Calculated properties

## Ga6Se5S in P3m1, No. 156
r2SCAN+D3(BJ) results
remark: without LO-TO splitting
highest zone-center phonon frequency: 331 cm-1

## BaGaH5 in P21, No. 4
GW (G0W0 from r2SCAN) results
computed smallest direct gap: 5.413 eV

## SrNi2As2 in I4/mmm, No. 139
PET-OMat-S (machine-learned potential) results
lowest optical phonon at the zone centre (negative if imaginary): -27.94 cm⁻¹

## Fe5Ir in C2/m, No. 12
r2SCAN meta-GGA results
volume: 12.3 Å³/atom

## Ca3In2O6 in I4/mmm
r2SCAN meta-GGA results
mean electron effective mass: 0.34 m_e

## B2 AlRu in Pm-3m, No. 221
DFT-LDA results
volume: 12.9 Å³/atom
experiment: volume 13.39 Å³/atom (diffraction)

## ordered In0.25Ga0.75As in Pmm2, No. 25
r2SCAN meta-GGA results
formation energy: -0.42 eV/atom

## MgB2SeS3 in Cm, No. 8
DFT (PBEsol) results
mean electronic relative permittivity: 6.096
long-wavelength refractive index (mean over directions): 2.469